DFT results

According to PET-OMAD-S (machine-learned potential), ordered Ga<sub>0.5</sub>Al<sub>0.5</sub>Sb (space group R-3m, #166) has a volume of 23.2 Å³ per atom.

According to PET-OMAD-S (machine-learned potential), breithauptite (NiSb) has a volume of 16.9 Å³ per atom. When NiSb (P63/mmc) is measured, the volume is 17.22 Å³/atom (diffraction).

According to DFT-PBEsol, C (space group Fd-3m, #227) (at 10 GPa) has a volume of 5.5 Å³ per atom. As measured, C (Fd-3m) at ambient pressure has a volume of 5.67 Å³/atom (323 K, diffraction).

At the MACE-MPA-0 (machine-learned potential) level, AgAl (space group Pmmn) shows a volume of 16.8 Å³ per atom. Measurements on AgAl (R-3m) find a volume of 17.18 Å³/atom (diffraction).

According to DFT-PBEsol, Ga<sub>3</sub>NP<sub>2</sub> (space group I-4m2, #119) (+0.75% biaxial strain parallel to (001)) has a volume of 16.9 Å³ per atom.

According to PBE+D3(BJ), beta-LiAl (space group Fd-3m) (+1% uniaxial strain along [110]) has a volume of 15.3 Å³ per atom.

According to DFT-PBEsol, Ti<sub>2</sub>NbCN<sub>2</sub> (space group I4mm, #107) has a volume of 9.9 Å³ per atom.

According to DFT (r2SCAN), ordered Mg<sub>0.5</sub>Hg<sub>0.5</sub>S (space group P-4m2, #115) (+1% biaxial strain parallel to (001)) has a volume of 24.3 Å³ per atom.

According to PET-OMAD-S (machine-learned potential), In (space group I4/mmm, #139) (at 2 GPa) has a volume of 24.5 Å³ per atom. Experiment gives In (I4/mmm) at ambient pressure a volume of 26.02 Å³/atom (diffraction).

At the BLYP+D3(BJ) level, Sr<sub>2</sub>PI (space group R-3m, #166) shows a volume of 33.4 Å³ per atom.

According to LAK, MoTaW<sub>2</sub> (space group P4/mmm, #123) has a volume of 16.9 Å³ per atom.

According to PET-MAD-S 1.6+D3(BJ) (machine-learned potential), CdCl<sub>2</sub> (space group R-3m, #166) (at 3 GPa) has a volume of 22.6 Å³ per atom. When CdCl2 (R-3m) at ambient pressure is measured, the volume is 24.94 Å³/atom (diffraction).